Li3(TeO3)(OH) (P21/m): calculated and measured properties

Volume. Calculations give 11.32 Å³/atom with r²SCAN+rVV10. Measurements give 11.85 Å³/atom (293 K, diffraction).